First-principles data

1. trigonal Al5 In1 N5 P1 (P3m1, trigonal): HSE03 computed bandgap 0.00 eV
2. trigonal Al2 B3 Ga1 N6 (P3m1, trigonal): AM05 computed bandgap 3.47 eV
3. rhombohedral Hf1 N5 Nb2 Zr2 (R3m, rhombohedral), -1% [0001] uniaxial strain: r2SCAN meta-GGA computed bandgap 0.00 eV
4. trigonal Cd1 In5 Li6 (P3m1, trigonal), biaxially strained by -2.4% in the (0001) plane: PBE+D3(BJ) computed bandgap 0.00 eV
5. orthorhombic Al1 In2 P3 (Imm2, orthorhombic): HSE06@PBE computed bandgap 2.13 eV
6. cubic Hg1 Y1 (Pm-3m, cubic), constrained to the MgY lattice: DFT (PBE) computed bandgap 0.00 eV
7. In3GaP4 (Pmm2): HSE06 hybrid DFT computed bandgap 1.70 eV; vs measured: In0.75Ga0.25P (P63mc): band gap = 1.6 eV (nanostructure, 10 K, photoluminescence assigned to band-to-band emission)
8. CdBeSSe (P3m1): DFT (PBE) computed bandgap 1.01 eV
9. rhombohedral Ag1 Bi1 Li6 O6 (R-3m, rhombohedral): mBJ computed bandgap 2.17 eV
10. tetragonal Al1 Cu1 La2 (P4/mmm, tetragonal): DFT (PBEsol) computed bandgap 0.00 eV
11. Ta8CN7 (Pm), -3% uniaxial strain along [100]: r2SCAN meta-GGA computed bandgap 0.00 eV
12. orthorhombic Ag1 B1 F4 (Cmcm, orthorhombic), constrained to the NaBF4 lattice: HSE06 hybrid DFT computed bandgap 5.30 eV